DFT results

LiCaSb [P4/nmm]
functional: PBEsol
volume: 24 Å³ per atom

MnP-type iron arsenide, -1.6% isotropic strain within the (001) plane
functional: MACE-MPA-0 (machine-learned potential)
volume: 13 Å³ per atom
expt.: unstrained FeAs (Pnma): volume = 13.81 Å³/atom (diffraction)

BaSrMgReO6 [F-43m], -1.5% uniaxial strain along [001]
functional: PET-OMat-S (machine-learned potential)
volume: 13 Å³ per atom

Cd2PI [R3m]
functional: PET-OMat-S (machine-learned potential)
volume: 34 Å³ per atom

rock-salt germanium monosulfide [Fm$\bar{3}$m]
functional: LDA
volume: 19 Å³ per atom
expt.: GeS (Pnma): volume = 20.48 Å³/atom (diffraction)

Ge$_3$N$_8$Si$_3$ [C2]
functional: MACE-MPA-0+D3(BJ) (machine-learned potential)
volume: 11 Å³ per atom

body-centered cubic tungsten, -1.5% isotropic strain within the (001) plane
functional: GFN1-xTB (tight binding)
volume: 17 Å³ per atom
expt.: unstrained W (Im-3m): volume = 15.85 Å³/atom (298 K, diffraction)

platinum [Fm$\bar{3}$m], external pressure of 10 GPa
functional: PBE
volume: 15 Å³ per atom
expt.: Pt (Fm-3m) at ambient pressure: volume = 15.09 Å³/atom (diffraction)

C$_2$N$_3$Nb$_2$Ti$_3$ [Imm2]
functional: PBEsol
volume: 10 Å³ per atom

AuCoVY [Amm2], external pressure of 10 GPa
functional: SevenNet-0 (machine-learned potential)
remark: doubtful: it relaxed to a cell whose proportions differ from the given one's by over 8%
volume: 17 Å³ per atom

SnSiN2O [Cc]
functional: MACE-MPA-0 (machine-learned potential)
volume: 15 Å³ per atom

LiSb3Se8 [P21/c], at 3 GPa
functional: PET-OMat-S (machine-learned potential)
volume: 25 Å³ per atom